compound, symmetry, system, functional, remark, result, experiment
Si1 Te4 Zn2, No. 82, -, HSE06, -, calculated energy gap 1.74 eV, -
inverse perovskite Yb₃SnO, -, -, r2SCAN+rVV10, -, cell volume per atom 21.2 A^3/atom, volume 22.63 Å³/atom (diffraction)
Cd2 P2 Se6, No. 148, -, vdW-DF-cx, -, calculated E_g^dir 1.35 eV, -
Hf3 Pd1 Tc2, No. 123, -, PBEsol, -, specific surface energy of the easiest face in its most favourable termination 1.80 J m⁻²; work function ϕ of the energetically favoured termination of the easiest-to-form crystal face 3.42 eV, -
SmInO3, Pnma, -, "the study of doping limits (r2SCAN, against HSE06's band edges)", -, "n-type doping limit below the CBM 0.34 eV; Fermi-level limit for hole doping, measured upward from the top of the valence band 0.72 eV", -
fingerite (Cu₁₁V₆O₂₆), -, -, r2SCAN+U, -, cell volume per atom 11.5 A^3/atom, volume 11.49 Å³/atom (diffraction)
monoclinic LaTaO₄, -, (1 0 0) slab, the study of adsorption in HSE06+D4 (starting from r2SCAN's structures), -, H₂O adsorption energy (HSE06+D4) -0.87 eV, -
In1 Ti3, No. 11, -, r2SCAN, -, net magnetization 0.00 μB/atom, -
Cr2 V3, No. 139, -, r2SCAN, -, crystal elongation from the Wulff construction 1.08; degree of flatness of the equilibrium particle shape 1; weighted surface energy γ̄ (Wulff shape) 2.709 J m⁻²; formation energy E_f of 5 nm NPs 0.284 eV per atom; sphericity (Wulff construction) 0.97, -
tetragonal PbTiO3, P4mm, -, r2SCAN, -, crystallographic density D_x 7.60 g/cm3; signed distance to the hull of all other phases (positive above) -28 meV atom⁻¹; cohesion energy 5.73 eV per atom, density 7.9 g/cm³ (single crystal)
Cu15Si4, I-43d, -, r2SCAN, -, net magnetization 0.00 μB/atom, -
B2 C6 Ca1, No. 66, -, r2SCAN, -, net magnetization 0.00 μB/atom, -
In1 Sc1 Se2, No. 166, -, HSEsol, -, cell volume per atom 24.6 A^3/atom, -
Li16 Ni1 S32 Tl15 Zn16, No. 1, -, r2SCANh, the magnetic order is undecided, largest atom-resolved magnetic moment 0.94 μ_B; J_s 0.01 T, -
Hf1 N2 V1, No. 194, -, r2SCAN, -, crystallographic density D_x 9.97 g/cm3; signed distance to the hull of all other phases (positive above) 183 meV atom⁻¹; cohesion energy 6.61 eV per atom, -
C1 V4, No. 141, (1 0 1) slab, the study of adsorption in BEEF-vdW (on RPBE's structures), -, standard deviation of the hydrogen adsorption energy over the BEEF-vdW ensemble 0.08 eV, -
Al1 In1 N2, No. 33, substitutional copper on the aluminum site (CuAl), "the study of a defect (r2SCAN, against HSE06's band edges)", -, "defect formation energy E_f (E_F at midgap, most favorable chemical potentials) 3.53 eV; mid-gap defect formation energy minimised over sites and allowed chemical potentials 3.53 eV", -
S3 Se1 Zn4, No. 215, -, HSE06, -, calculated energy gap 3.08 eV, -
Au1 Ge2 La1 Li1, No. 119, (1 0 3) slab, r2SCAN, -, ΔE_ads of undissociated NH₃ at the r²SCAN level -0.94 eV, -
K3 Sb2 Sc1, No. 72, (0 1 0) slab, r2SCAN+rVV10, -, VBM depth below vacuum 2.43 eV, -
Sr3Ru2O7, I4/mmm, -, r2SCAN, -, crystal elongation from the Wulff construction 1; degree of flatness of the equilibrium particle shape 1.36; percentage area of the main crystallographic form in the equilibrium habit 40 %; weighted surface energy γ̄ (Wulff shape) 0.981 J m⁻²; formation energy E_f of 5 nm NPs -2.117 eV per atom; sphericity (Wulff construction) 0.88, -
Cd4ZnS5, I-4, (120) surface, r2SCAN, -, VBM depth below vacuum 6.22 eV, -
Mo1 Si1 Zr1, No. 62, -, r2SCAN, -, crystallographic density D_x 7.07 g/cm3; signed distance to the hull of all other phases (positive above) -61 meV atom⁻¹; cohesion energy 6.08 eV per atom; total density of states (TDOS) at E_F 0.41 per eV per atom, -
Cu2 In2 S5 Zn1, No. 8, -, HSE06, -, calculated E_g^dir 1.20 eV; calculated energy gap including spin-orbit interaction 1.20 eV, -